How well do first-principles methods describe C6H4N2S3 (Cc)?

Volume. Calculations give 12.6 Å³/atom with r²SCAN+rVV10. Measurements give 12.97 Å³/atom (100 K, diffraction).